Calculated properties

The (100) surface plane of Ag2In3 intermetallic (#12) (film 4.5 angstroms in thickness) was studied in rev-vdW-DF2, where its work function equals 4.25 eV.
Nb6Al7 intermetallic (#166) was studied in GGA-PBEsol, where its density of states within about 0.4 eV of the Fermi level equals 0.593 states/eV per atom.
Within MACE-MPA-0 (machine-learned potential), a Sn dopant on a Co site in CoPt3 intermetallic (#221) (substitution level 1/8) is found to have a substitution energy of -0.84 eV.
The neutral N interstitial in MgCu5 intermetallic (#155) (24 atoms/cell) was studied in r²SCAN, where its largest shift of a host atom equals 0.198 Å.
Within SevenNet-l3i5 (machine-learned potential), Co4Pd2PtMn2 intermetallic (#12) is found to have a shear modulus (Hill average) of 52.56 GPa, a Young's modulus (Hill average) of 141.9 GPa, a highest zone-centre vibration of the computed cell of 283.9 cm⁻¹, a Poisson's ratio (Hill average) of 0.350, a longitudinal speed of sound in a polycrystal of 4.636 km/s and a transverse speed of sound in a polycrystal of 2.228 km/s.
Within GAM, a Si dopant on a Pt site in CuAu-type NiPt (substitution level 1/16) is found to have a density of states within about 0.4 eV of the Fermi level of 1.307 states/eV per atom, a spin polarisation near the Fermi level of -58.42 %, a net spin moment of the cell of 16.49 μB and a largest spin moment on one atom of 0.798 μB.
Within PET-OMat-S (machine-learned potential), CsRb2CrF6 (cesium rubidium chromium fluoride) (#225) (remark: doubtful: the cell and its end members may not have kept one structure) is found to have an energy of mixing from Rb3CrF6 and Cs3CrF6 in the Fm-3m structure of 38.59 meV/atom.
CoIr5Cu2Al6 intermetallic (#6) was studied in PBEsol+DMFT, where its largest lasting moment of a d shell in the paramagnet equals 0.481 μB, its largest instantaneous moment of a d shell equals 1.532 μB and its mass enhancement of the quasiparticles equals 1.199.
A neutral Bi-on-vanadium antisite in PbBiVO5 (lead bismuth vanadium oxide) (#2) (32 atoms/cell) was studied in DD-r2SCANH, where its calculated widest gap near the Fermi level equals 3.220 eV and its calculated gap between filled and empty levels equals 3.220 eV.
A 2D sheet of Ge18S18AsSe17 was studied in GGA-PBEsol (remark: doubtful), where its work function equals 3.95 eV.
A Ti dopant on a Bi site (site 2 of 2) in CuBi4Te7 (copper bismuth telluride) (#164) (substitution level 1/12) was studied in TM (remark: doubtful: it includes the strain energy of another functional's geometry), where its substitution energy equals -0.94 eV.
Within GGA-PBEsol, CaCrNiP2 (calcium chromium nickel phosphide) (#22) is found to have a volume of 14.8 Å³ per atom.
The (001) surface plane of Rh2ZnIn5 intermetallic (#84) (film 10.7 angstroms in thickness) was studied in HSE03, where its density of states within about 0.2 eV of the Fermi level equals 0.393 states/eV per atom.
The (10-10) surface plane of In3Ga4Ge2 (indium gallium germanide) (#189) (film 18.8 angstroms in thickness) was studied in r²SCAN, where its surface energy equals 0.46 J/m².
Within r²SCAN, CuGa3P2Se2 (#115) is found to have a lattice constant a of 3.885 Å and a lattice constant c of 11.14 Å.
Ru substituting for Fe (site 2 of 4) in MnFe4Pt4Ni (P4mm) (25% Ru) was studied in r2SCAN+rVV10 (remark: not the ground state), where its density of states within about 0.4 eV of the Fermi level equals 0.732 states/eV per atom, its spin polarisation near the Fermi level equals -22.47 %, its net spin moment of the cell equals 15.99 μB and its largest spin moment on one atom equals 3.829 μB.
Within GGA-PBEsol, Fe2Pt2Ni7 (C2/m) is found to have a density of states within about 0.4 eV of the Fermi level of 1.222 states/eV per atom, a spin polarisation near the Fermi level of -44.16 % and a largest spin moment on one atom of 2.695 μB.
In3GaTe10 (Cm) was studied in r2SCAN+D3(BJ), where its hole mass (harmonic mean over directions) equals 0.424 m_e and its energy of mixing from Ga2Te5 and In2Te5 in the Cmc21 structure equals 2.851 meV/atom.
Within SevenNet-l3i5 (machine-learned potential), a neutral Mg-on-Zn antisite (site 3 of 3) in MgPd6Zn5 intermetallic (#65) (supercell size: 36 atoms, reference: pure elements) is found to have a formation energy of -0.43 eV.
A Zr dopant on a Hf site in HfTaAl4 intermetallic (#216) (substitution level 1/4) was studied in r²SCAN, where its density of states within about 0.4 eV of the Fermi level equals 0.437 states/eV per atom.
Within r²SCAN, the (010) surface plane of Sr2Au3Ag intermetallic (#8) (film 9.4 angstroms in thickness) is found to have a mean distance to the nearest neighbour of 2.918 Å, a distance between the film's outermost nuclei of 7.392 Å and a shortest distance between two atoms of 2.735 Å.
Within r2SCAN+rVV10, a S dopant on a F site in Cs2NaAlF6 (cesium sodium aluminum fluoride) (#225) (substitution level 1/24) is found to have a net spin moment of the cell of 1 μB and a largest spin moment on one atom of 0.625 μB.
Cd3Zn4Te7 (cadmium zinc telluride) (#1) was studied in r2SCAN+D4, where its calculated widest gap near the Fermi level equals 1.414 eV and its calculated gap between filled and empty levels equals 1.414 eV.
CsFeCl4 (cesium iron chloride) (#62) was studied in HSE, where its calculated widest gap near the Fermi level equals 3.550 eV, its calculated gap between filled and empty levels equals 3.550 eV and its largest spin moment on one atom equals 3.897 μB.
The (11-20) surface plane of Ti3CrN4 (titanium chromium nitride) (#166) (film 7.4 angstroms in thickness) was studied in PET-OMat-S (machine-learned potential), where its surface energy equals 2.42 J/m².
Within LAK, the neutral O interstitial in Pt3Pd3GeSi2 (#143) (supercell size: 27 atoms, reference: pure elements) (remark: doubtful: it includes the strain energy of another functional's geometry) is found to have a formation energy of 0.37 eV.
Within HSE, a Te dopant on a B site in chalcopyrite CuBS2 (substitution level 1/8) (remark: doubtful) is found to have a calculated widest gap near the Fermi level of 0.823 eV. In the lab, CuBS2 (I-42d) shows an optical gap of 3.61 eV (at an unstated temperature, by diffuse reflectance, on a powder).
W3ReS4Se4 (#25) was studied in rVV10, where its density of states within about 0.4 eV of the Fermi level equals 0.249 states/eV per atom, its spin polarisation near the Fermi level equals 4.96 % and its largest spin moment on one atom equals 0.196 μB.
InGaSSe (#10) was studied in GGA-PBEsol, where its formation energy equals -0.50 eV per atom.
A neutral Mg-site vacancy (next to 5 Mg, 8 Ni and 1 Sc) in Mg3ScNi4 intermetallic (#123) (32 atoms/cell) was studied in r²SCAN (remark: doubtful: the average over energy may be far from the value at the Fermi level itself, and can even change the other way), where its density of states within about 0.4 eV of the Fermi level equals 0.520 states/eV per atom.
Within GGA-PBEsol, Sc5SiTe4 (I4/m) is found to have a volume of 23.6 Å³ per atom.
Within PET-OMAD-S (machine-learned potential), WRhPt (I4mm) is found to have a formation energy of -0.25 eV per atom.